First-principles data

orthorhombic CoMn3 (Cmcm, orthorhombic) | r2SCAN | main component Vzz of the EFG tensor at Co: -1.06 ×10²¹ V/m² | EFG asymmetry parameter η at the Co site: 0.54 | absolute value of eQV_zz/h at the cobalt nucleus: 10.8 MHz | highest ν_NQR(Co): 2.24 MHz
orthorhombic BaPtZn3 (Cmcm, orthorhombic) | r2SCAN | main component Vzz of the EFG tensor at Ba: -6.17 ×10²¹ V/m² | EFG asymmetry parameter η at the Ba site: 0.32 | absolute value of eQV_zz/h at the barium nucleus: 35.2 MHz | highest ν_NQR(Ba): 17.9 MHz
monoclinic NiO4P (P21/c, monoclinic) | r²SCAN+U | main component Vzz of the EFG tensor at Ni: 2.31 ×10²¹ V/m² | EFG asymmetry parameter η at the Ni site: 0.95 | absolute value of eQV_zz/h at the nickel nucleus: 9.04 MHz | highest ν_NQR(Ni): 5.16 MHz | main component Vzz of the EFG tensor at P: -0.73 ×10²¹ V/m² | EFG asymmetry parameter η at the P site: 0.78
rhombohedral Ag6Ba8Rh (R-3, rhombohedral) | r2SCAN | main component Vzz of the EFG tensor at Rh: 1.60 ×10²¹ V/m² | EFG asymmetry parameter η at the Rh site: 0.00 | main component Vzz of the EFG tensor at Ag: -5.26 ×10²¹ V/m² | EFG asymmetry parameter η at the Ag site: 0.43
tetragonal AsFeLi (P4/nmm, tetragonal) | r2SCAN | main component Vzz of the EFG tensor at As: -3.43 ×10²¹ V/m² | EFG asymmetry parameter η at the As site: 0.86 | absolute value of eQV_zz/h at the arsenic nucleus: 25.8 MHz | highest ν_NQR(As): 14.4 MHz; vs measured: NQR frequency 21.12 MHz (for As, for ⁷⁵As, at 20 K, by nuclear quadrupole resonance, on a powder)
tetragonal Ga2Ir2Zn (P4/mbm, tetragonal) | r2SCAN | main component Vzz of the EFG tensor at Zn: 11.4 ×10²¹ V/m² | EFG asymmetry parameter η at the Zn site: 0.00 | absolute value of eQV_zz/h at the zinc nucleus: 33.7 MHz | highest ν_NQR(Zn): 10.1 MHz | main component Vzz of the EFG tensor at Ga: -6.33 ×10²¹ V/m² | EFG asymmetry parameter η at the Ga site: 0.60
monoclinic InPd3Ti (C2/c, monoclinic) | r2SCAN | main component Vzz of the EFG tensor at Ti: 0.88 ×10²¹ V/m² | EFG asymmetry parameter η at the Ti site: 0.86 | absolute value of eQV_zz/h at the titanium nucleus: 5.25 MHz | highest ν_NQR(Ti): 1.04 MHz | main component Vzz of the EFG tensor at In: 2.24 ×10²¹ V/m² | EFG asymmetry parameter η at the In site: 0.73
orthorhombic CdO7SbTiYb (Imma, orthorhombic) | r2SCAN | main component Vzz of the EFG tensor at Sb: 7.31 ×10²¹ V/m² | EFG asymmetry parameter η at the Sb site: 0.75 | absolute value of eQV_zz/h at the antimony nucleus: 96.0 MHz | highest ν_NQR(Sb): 26.4 MHz
rhombohedral P2TiY (R-3m, rhombohedral) | r2SCAN | main component Vzz of the EFG tensor at P: -0.26 ×10²¹ V/m² | EFG asymmetry parameter η at the P site: 0.00
tetragonal AgH2K (I-42d, tetragonal) | r2SCAN | main component Vzz of the EFG tensor at H: 0.62 ×10²¹ V/m² | EFG asymmetry parameter η at the H site: 0.34 | absolute value of eQV_zz/h at the hydrogen nucleus: 0.043 MHz | highest ν_NQR(H): 0.036 MHz
rhombohedral B6CrInO18Sr6 (R-3, rhombohedral) | r²SCAN+U | main component Vzz of the EFG tensor at Sr: -5.36 ×10²¹ V/m² | EFG asymmetry parameter η at the Sr site: 0.58 | absolute value of eQV_zz/h at the strontium nucleus: 39.5 MHz | highest ν_NQR(Sr): 6.41 MHz | main component Vzz of the EFG tensor at In: -3.59 ×10²¹ V/m² | EFG asymmetry parameter η at the In site: 0.00
NpI2Br2 (P2/m) | r²SCAN+rVV10 | main component Vzz of the EFG tensor at I: 20.6 ×10²¹ V/m² | EFG asymmetry parameter η at the I site: 0.19 | absolute value of eQV_zz/h at the iodine nucleus: 343 MHz | highest ν_NQR(I): 102 MHz | main component Vzz of the EFG tensor at Br: -13.1 ×10²¹ V/m² | EFG asymmetry parameter η at the Br site: 0.43
tetragonal MoRhTi2 (P4/mmm, tetragonal) | r2SCAN | main component Vzz of the EFG tensor at Ti: 1.13 ×10²¹ V/m² | EFG asymmetry parameter η at the Ti site: 0.47 | absolute value of eQV_zz/h at the titanium nucleus: 6.77 MHz | highest ν_NQR(Ti): 1.42 MHz | main component Vzz of the EFG tensor at Mo: -6.24 ×10²¹ V/m² | EFG asymmetry parameter η at the Mo site: 0.00
HgBeTe2 (Pmc21) | r²SCAN+rVV10 | main component Vzz of the EFG tensor at Be: 0.084 ×10²¹ V/m² | EFG asymmetry parameter η at the Be site: 0.93 | absolute value of eQV_zz/h at the beryllium nucleus: 0.108 MHz | highest ν_NQR(Be): 0.061 MHz
NiAs-type CrSb (P63/mmc, hexagonal) | r2SCAN | main component Vzz of the EFG tensor at Cr: -1.35 ×10²¹ V/m² | EFG asymmetry parameter η at the Cr site: 0.01 | absolute value of eQV_zz/h at the chromium nucleus: 4.90 MHz | highest ν_NQR(Cr): 2.45 MHz | main component Vzz of the EFG tensor at Sb: 7.11 ×10²¹ V/m² | EFG asymmetry parameter η at the Sb site: 0.01
Cs2MoBr2Cl4 (I4/mmm) | r²SCAN+U+rVV10 | main component Vzz of the EFG tensor at Cl: 11.0 ×10²¹ V/m² | EFG asymmetry parameter η at the Cl site: 0.58 | absolute value of eQV_zz/h at the chlorine nucleus: 21.8 MHz | highest ν_NQR(Cl): 11.5 MHz
MoSBr (F-43m) | r2SCAN | main component Vzz of the EFG tensor at Mo: 1.76 ×10²¹ V/m² | EFG asymmetry parameter η at the Mo site: 0.00 | absolute value of eQV_zz/h at the molybdenum nucleus: 0.934 MHz | highest ν_NQR(Mo): 0.280 MHz | main component Vzz of the EFG tensor at S: -4.13 ×10²¹ V/m² | EFG asymmetry parameter η at the S site: 0.00
KTlMo2O8 (P-3m1) | r2SCAN | main component Vzz of the EFG tensor at K: -2.46 ×10²¹ V/m² | EFG asymmetry parameter η at the K site: 0.00 | absolute value of eQV_zz/h at the potassium nucleus: 3.59 MHz | highest ν_NQR(K): 1.79 MHz | main component Vzz of the EFG tensor at Tl: -7.64 ×10²¹ V/m² | EFG asymmetry parameter η at the Tl site: 0.00
monoclinic Au2In3Sr2 (C2/m, monoclinic) | r2SCAN | main component Vzz of the EFG tensor at Sr: -3.51 ×10²¹ V/m² | EFG asymmetry parameter η at the Sr site: 0.97 | absolute value of eQV_zz/h at the strontium nucleus: 25.9 MHz | highest ν_NQR(Sr): 3.96 MHz
monoclinic AuPdSr (C2/m, monoclinic) | r2SCAN | main component Vzz of the EFG tensor at Sr: 0.94 ×10²¹ V/m² | EFG asymmetry parameter η at the Sr site: 0.21 | absolute value of eQV_zz/h at the strontium nucleus: 6.97 MHz | highest ν_NQR(Sr): 1.16 MHz | main component Vzz of the EFG tensor at Pd: 3.75 ×10²¹ V/m² | EFG asymmetry parameter η at the Pd site: 0.46
monoclinic BaPSb (P21/m, monoclinic) | r²SCAN+rVV10 | main component Vzz of the EFG tensor at Ba: 2.81 ×10²¹ V/m² | EFG asymmetry parameter η at the Ba site: 0.45 | absolute value of eQV_zz/h at the barium nucleus: 16.0 MHz | highest ν_NQR(Ba): 8.28 MHz | main component Vzz of the EFG tensor at Sb: -38.4 ×10²¹ V/m² | EFG asymmetry parameter η at the Sb site: 0.05
monoclinic C18H17N3O (P21, monoclinic) | r²SCAN+rVV10 | main component Vzz of the EFG tensor at O: -12.8 ×10²¹ V/m² | EFG asymmetry parameter η at the O site: 0.83 | absolute value of eQV_zz/h at the oxygen nucleus: 7.91 MHz | highest ν_NQR(O): 2.15 MHz
Pd8Ge2P (C2/m) | r2SCAN | main component Vzz of the EFG tensor at Ge: -3.24 ×10²¹ V/m² | EFG asymmetry parameter η at the Ge site: 0.65 | absolute value of eQV_zz/h at the germanium nucleus: 15.4 MHz | highest ν_NQR(Ge): 2.47 MHz | main component Vzz of the EFG tensor at P: 1.31 ×10²¹ V/m² | EFG asymmetry parameter η at the P site: 0.16
tetragonal Au12Pd3Zn (P4/mmm, tetragonal) | r2SCAN | main component Vzz of the EFG tensor at Zn: -0.66 ×10²¹ V/m² | EFG asymmetry parameter η at the Zn site: 0.00 | absolute value of eQV_zz/h at the zinc nucleus: 1.94 MHz | highest ν_NQR(Zn): 0.582 MHz